Calculated properties

| crystal | space group | case | functional | remark | result | expt. |
|---|---|---|---|---|---|---|
| WGeSi(100) | I4mm, no. 107 | d_slab = 4.9 Å | PBEsol | - | surface energy 2.42 J/m² | - |
| Ti5VO10 | Amm2 | - | PBE | - | density of states within about 0.4 eV of the Fermi level 0.567 states/eV per atom; spin polarisation near the Fermi level 61.01 %; largest spin moment on one atom 1.955 μB | - |
| ordered Sc0.25In0.25Al0.5N | Pm, no. 6 | - | PBE | - | calculated band gap 2.12 eV | - |
| ordered Zr0.25Ti0.75PdSn | P-43m, no. 215 | - | r2SCAN | - | calculated band gap 0.56 eV | - |
| merenskyite (PdTe2) | - | - | LDA | doubtful: it includes the strain energy of another functional's geometry | formation energy -0.28 eV per atom | formation enthalpy = -75.75 kJ/mol (298.15 K, solution calorimetry) |
| NiCu | C2/m, no. 12 | - | MACE-MPA-0 (machine-learned potential) | - | volume 11.4 Å³ per atom | - |
| rhombohedral Sb | R-3m | (11-20) surface, 8.8 Å film | PBE+D4 | doubtful | density of states within about 0.2 eV of the Fermi level 0.208 states/eV per atom | - |
| rock-salt ZrN(001) | Fm-3m, no. 225 | d_slab = 6.9 Å | RPBE | - | density of states within about 0.2 eV of the Fermi level 0.314 states/eV per atom | - |
| Mo3CrN4 | P-6m2, no. 187 | - | PBE | doubtful | lowest optical phonon at the zone centre (negative if imaginary) 107.2 cm⁻¹ | - |
| MgGeO3 ilmenite(11-20) | - | d_slab = 4.9 Å | PBE | - | calculated band gap 2.81 eV | bulk MgGeO3 (Pbca): optical gap = 5.68 eV (polycrystal, 295 K, diffuse reflectance) |
| alpha-SnSe | Pnma | - | rev-vdW-DF2 | - | volume 27.5 Å³ per atom | SnSe (Fm-3m): volume = 27.27 Å³/atom (diffraction) |
| CoAl | - | film with its surfaces parallel to the (110) planes, ~10 Å thick, outermost Al replaced by Ti | PBEsol | - | work function 4.72 eV | - |
| CsCl-type FeRh(110) | - | d_slab = 10.5 Å | PBEsol | - | mean distance to the nearest neighbour 2.534 Å; distance between the film's outermost nuclei 8.505 Å; shortest distance between two atoms 2.479 Å | - |
| Sc5InN6 | C2/m, no. 12 | - | PBEsol | - | formation energy -1.68 eV per atom | - |
| ordered In0.75Al0.25N(11-20) | P3m1, no. 156 | d_slab = 6.9 Å | PBE | doubtful: it includes the strain energy of another functional's geometry | surface energy 1.20 J/m² | - |
| IrPtSi2 | - | film with its surfaces parallel to the (100) planes, thickness ≈ 7 Å, indices referred to the ordered cell, Ru substituted for the outermost Ir | optB88-vdW | - | density of states within about 0.2 eV of the Fermi level 0.562 states/eV per atom | - |
| ordered MgSe0.75Te0.25(010) | Cm, no. 8 | d_slab = 8.6 Å | PBEsol | - | electron affinity 3.51 eV | - |
| Mn3Ga | P6_3/mmc, no. 194 | - | LDA | - | volume 11.0 Å³ per atom | - |
| B1 ZrC | - | neutral zirconium-site vacancy (V_Zr), 32 atoms per supercell | PBE | - | density of states within about 0.4 eV of the Fermi level 0.270 states/eV per atom | - |
| TiMoS4 | P-6m2, no. 187 | - | LDA | doubtful | density of states within about 0.4 eV of the Fermi level 0.229 states/eV per atom | - |
| In2GaSb3 | Imm2 | (100) surface, 9.0 Å film | r2SCAN | - | ionization potential 4.76 eV | - |
| Cd2MnS3 | Imm2 | (010) surface, 12.1 Å film | PBE | - | electron affinity 4.35 eV | - |
| MgSiO3 | C2/m, no. 12 | - | PBE | - | shear modulus (Hill average) 60.89 GPa; Young's modulus (Hill average) 162.1 GPa | MgSiO3 (perovskite (GdFeO3 type), Pnma): shear modulus = 184.2 GPa (Hill average); MgSiO3 (phase not stated): Young's modulus = 90 GPa (ceramic) |
| Sb2S3 | R-3m, no. 166 | two-dimensional (2D) nanosheet, 2L | HSE06@PBE | - | calculated band gap 0.85 eV | bulk Sb2S3 (orthorhombic, Pnma): band gap = 1.72 eV (298 K, direct) |